DFT results

Cu4MnSe4 (I-42m) by PET-OMat-S (machine-learned potential) → elastic tensor component C44 25.16 GPa, Poisson's ratio (Voigt–Reuss–Hill average) 0.343, polycrystalline longitudinal elastic wave velocity vl 3.942 km/s, vt (polycrystal) 1.928 km/s, θD from the mean sound velocity 238.5 K
Sr2PtZn3 (R-3m) by MACE-MPA-0 (machine-learned potential) → elastic tensor component C44 23.87 GPa, Poisson's ratio (Voigt–Reuss–Hill average) 0.316, polycrystalline longitudinal elastic wave velocity vl 3.322 km/s, vt (polycrystal) 1.723 km/s, θD from the mean sound velocity 207.3 K
CaPd2P2 (P4/mmm) by PET-OMat-S (machine-learned potential) → elastic tensor component C44 22.96 GPa, Poisson's ratio (Voigt–Reuss–Hill average) 0.338, polycrystalline longitudinal elastic wave velocity vl 4.936 km/s, vt (polycrystal) 2.442 km/s, θD from the mean sound velocity 316.4 K [experiment: CaPd2P2 (I4/mmm): Debye temperature = 278 K (single crystal, calorimetric, relaxation calorimetry)]
Hf4ZnSnO2 (P-6m2) by SevenNet-l3i5 (machine-learned potential) → elastic tensor component C44 27.56 GPa, Poisson's ratio (Voigt–Reuss–Hill average) 0.372, polycrystalline longitudinal elastic wave velocity vl 3.862 km/s, vt (polycrystal) 1.744 km/s, θD from the mean sound velocity 229.5 K
ZrTiVN3 (P312) by PET-OMat-S (machine-learned potential) → elastic tensor component C44 133.9 GPa, Poisson's ratio (Voigt–Reuss–Hill average) 0.267, polycrystalline longitudinal elastic wave velocity vl 8.341 km/s, vt (polycrystal) 4.701 km/s, θD from the mean sound velocity 710.2 K
MgCo2B2 (I4/mmm) by MACE-MPA-0 (machine-learned potential) → elastic tensor component C44 96.99 GPa, Poisson's ratio (Voigt–Reuss–Hill average) 0.248, polycrystalline longitudinal elastic wave velocity vl 7.311 km/s, vt (polycrystal) 4.232 km/s, θD from the mean sound velocity 655.4 K
BaAl2TiO6 (R-3) by PET-OMat-S (machine-learned potential) → elastic tensor component C44 62.14 GPa, Poisson's ratio (Voigt–Reuss–Hill average) 0.201, polycrystalline longitudinal elastic wave velocity vl 7.364 km/s, vt (polycrystal) 4.505 km/s, θD from the mean sound velocity 616.0 K
Hf2NbIn (P4/mmm) by MACE-MPA-0 (machine-learned potential) → elastic tensor component C44 69.94 GPa, Poisson's ratio (Voigt–Reuss–Hill average) 0.322, polycrystalline longitudinal elastic wave velocity vl 3.935 km/s, vt (polycrystal) 2.017 km/s, θD from the mean sound velocity 243.5 K
rock-salt TlCl by LDA → elastic tensor component C44 2.69 GPa, Poisson's ratio (Voigt–Reuss–Hill average) 0.369 [experiment: TlCl (Pm-3m): Poisson's ratio = 0.33]
Na2Mg2PSb (P4mm) by PET-OMat-S (machine-learned potential) → elastic tensor component C44 14.94 GPa, Poisson's ratio (Voigt–Reuss–Hill average) 0.252, polycrystalline longitudinal elastic wave velocity vl 4.480 km/s, vt (polycrystal) 2.579 km/s, θD from the mean sound velocity 292.9 K
Ti6N2O (P-31m) by SevenNet-0 (machine-learned potential) → elastic tensor component C44 24.25 GPa, Poisson's ratio (Voigt–Reuss–Hill average) 0.344, polycrystalline longitudinal elastic wave velocity vl 6.495 km/s, vt (polycrystal) 3.165 km/s, θD from the mean sound velocity 459.2 K
FrFeF6 (R-3m) by HSE03 → elastic tensor component C44 2.94 GPa, largest local spin magnetic moment μ_spin 2.625 μ_B, Poisson's ratio (Voigt–Reuss–Hill average) 0.318, polycrystalline longitudinal elastic wave velocity vl 2.048 km/s, vt (polycrystal) 1.058 km/s, θD from the mean sound velocity 131.7 K
Ba2CuO2F (R-3m) by PET-OMAD-S (machine-learned potential) → elastic tensor component C44 12.56 GPa, Poisson's ratio (Voigt–Reuss–Hill average) 0.368, polycrystalline longitudinal elastic wave velocity vl 3.756 km/s, vt (polycrystal) 1.714 km/s, θD from the mean sound velocity 207.8 K
Al2B3P4Sb (R3m) by PET-OMAD-S (machine-learned potential) → elastic tensor component C44 52.82 GPa, Poisson's ratio (Voigt–Reuss–Hill average) 0.257, theoretical Vickers hardness (Hv, empirical model) 9.309 GPa, polycrystalline longitudinal elastic wave velocity vl 7.445 km/s, vt (polycrystal) 4.255 km/s, θD from the mean sound velocity 556.4 K
ordered MgS0.2Te0.8 (R3m) by PET-OMat-S (machine-learned potential) → elastic tensor component C44 10.24 GPa, Poisson's ratio (Voigt–Reuss–Hill average) 0.347, polycrystalline longitudinal elastic wave velocity vl 3.892 km/s, vt (polycrystal) 1.883 km/s, θD from the mean sound velocity 198.3 K
In4AsBi3 (R3m) by SevenNet-l3i5 (machine-learned potential) → elastic tensor component C44 10.95 GPa, Poisson's ratio (Voigt–Reuss–Hill average) 0.381, polycrystalline longitudinal elastic wave velocity vl 2.913 km/s, vt (polycrystal) 1.277 km/s, θD from the mean sound velocity 128.1 K
Al3P2As (P3m1) by GFN1-xTB (tight binding) → elastic tensor component C44 29.73 GPa, Poisson's ratio (Voigt–Reuss–Hill average) 0.287, theoretical Vickers hardness (Hv, empirical model) 5.200 GPa, polycrystalline longitudinal elastic wave velocity vl 6.407 km/s, vt (polycrystal) 3.501 km/s, θD from the mean sound velocity 418.3 K
MgTaCu2 (Fm-3m) by LDA → elastic tensor component C44 100.5 GPa, Poisson's ratio (Voigt–Reuss–Hill average) 0.312, polycrystalline longitudinal elastic wave velocity vl 5.021 km/s, vt (polycrystal) 2.625 km/s, θD from the mean sound velocity 363.3 K
RbNa2P (R-3m) by SevenNet-0 (machine-learned potential) (remark: doubtful: it relaxed to a cell whose proportions differ from the given one's by over 8%) → elastic tensor component C44 3.83 GPa, Poisson's ratio (Voigt–Reuss–Hill average) 0.234, polycrystalline longitudinal elastic wave velocity vl 3.024 km/s, vt (polycrystal) 1.782 km/s, θD from the mean sound velocity 185.8 K
HfNb3CN3 (P3m1) by SevenNet-l3i5 (machine-learned potential) → elastic tensor component C44 127.9 GPa, Poisson's ratio (Voigt–Reuss–Hill average) 0.309, polycrystalline longitudinal elastic wave velocity vl 7.144 km/s, vt (polycrystal) 3.753 km/s, θD from the mean sound velocity 555.2 K
BaAl2Se4 (I422) by PET-OMat-S+D3(BJ) (machine-learned potential) → elastic tensor component C44 21.34 GPa, Poisson's ratio (Voigt–Reuss–Hill average) 0.255, polycrystalline longitudinal elastic wave velocity vl 3.706 km/s, vt (polycrystal) 2.127 km/s, θD from the mean sound velocity 230.8 K
SrLaPt2Ga2 (P-3m1) by MACE-MPA-0 (machine-learned potential) → elastic tensor component C44 25.25 GPa, Poisson's ratio (Voigt–Reuss–Hill average) 0.358, polycrystalline longitudinal elastic wave velocity vl 3.163 km/s, vt (polycrystal) 1.488 km/s, θD from the mean sound velocity 173.1 K
CdIn2GeAs4 (I-42m) by PET-OMAD-S (machine-learned potential) → elastic tensor component C44 35.11 GPa, Poisson's ratio (Voigt–Reuss–Hill average) 0.298, polycrystalline longitudinal elastic wave velocity vl 4.056 km/s, vt (polycrystal) 2.175 km/s, θD from the mean sound velocity 242.1 K
CoPt2Pd (P4/mmm) by EAM (force field) → elastic tensor component C44 86.86 GPa, Poisson's ratio (Voigt–Reuss–Hill average) 0.382, polycrystalline longitudinal elastic wave velocity vl 4.497 km/s, vt (polycrystal) 1.965 km/s, θD from the mean sound velocity 275.4 K